Computed values

## ThMn2AlGe (space group I4mm)
PBE results
volume: 18.4 Å³/atom

## Na₃Ni₁₀O₂₀ (space group P2/m)
r2SCAN+rVV10 results
volume: 11.3 Å³/atom

## V(OH)₂ (space group P3̄m1)
r2SCAN+U+rVV10 results
volume: 8.2 Å³/atom

## CrTeI (space group Pmma)
r2SCAN+rVV10 results
volume: 29.1 Å³/atom

## PbZrO₃ (lead(II) zirconate) (space group Pnma)
r²SCAN results
volume: 15.2 Å³/atom
measured: PbZrO3 (Pbam): volume 14.27 Å³/atom (100 K, diffraction)

## Sc₂CF₂ (space group R3̄m)
r2SCAN+rVV10 results
volume: 12.6 Å³/atom

## CsK₂Zn₃Sb₃ (space group P6₃/mcm)
r2SCAN+rVV10 results
volume: 32.5 Å³/atom

## MgMnRh2 (space group P4/mmm)
r²SCAN results
volume: 14.3 Å³/atom